Simulation summary

Li₇CuF₉ (space group C2) by r2SCAN (remark: the magnetic order is undecided) -> net spin moment 0.1 μB per atom
Sm2Tc2O7 (space group Fd-3m) by r2SCAN -> mass density 7.27 g/cm3, energy above the convex hull of competing phases -58 meV per atom
K7Cu2F11 (space group Amm2) by r2SCAN -> E_form -2.6 eV per atom
EuHgSnS₄ (space group Ama2) by r2SCAN+rVV10 -> net spin moment 0.0 μB per atom
K₂MnMo₂O₈ (space group P1) by r2SCAN+U (remark: the magnetic order is undecided) -> net spin moment 0.0 μB per atom
AuGaTe2 (space group I-42d) by r2SCAN+rVV10 -> mass density 7.32 g/cm3, energy above the convex hull of competing phases 34 meV per atom, atomisation energy per atom 3.19 eV per atom
strontium gallium tantalate (space group I4/m) by r2SCAN -> mass density 7.07 g/cm3, atomisation energy per atom 6.19 eV per atom
YbMn₂Sb₂ (space group P3̄m1) by r2SCAN linear response -> θ_CW (linear response) -1145 K
Rb2AgAsS4 (space group P-1) by derived from G0W0 from HSE06 -> ΔE_g (G₀W₀ − HSE06) 0.89 eV
Mn₂Co₂Zn (space group R3̄m) by r2SCAN -> mass density 7.69 g/cm3, atomisation energy per atom 3.53 eV per atom, electronic density of states at the Fermi level N(E_F) 0.51 per eV per atom
SmMo₂SiC (space group Cmcm) by PBE -> shear modulus 67 GPa, elastic modulus 177 GPa
Hg₃Te₂I₂ (space group I2₁3) by r2SCAN+D3 -> calculated band gap 2.0 eV [experimental value: Hg3Te2I2 (C2/c): band gap 1.93 eV]
YZr₂Cu₄Si₄ (space group Immm) by PBE -> volume 16 Å^3/atom
K₄OBr₂ (space group I4/mmm) by PBE -> volume 33 Å^3/atom [experimental value: volume 31.25 Å³/atom (diffraction)]
NaSrUTe₃ (space group C2/m) by PBE -> mass density 5.88 g/cm3, energy above the convex hull of competing phases 32 meV per atom, atomisation energy per atom 3.77 eV per atom, electronic density of states at the Fermi level N(E_F) 0.27 per eV per atom
cesium hexachlorocerate(IV) (space group P3̄m1) by HSE06 -> calculated band gap 3.2 eV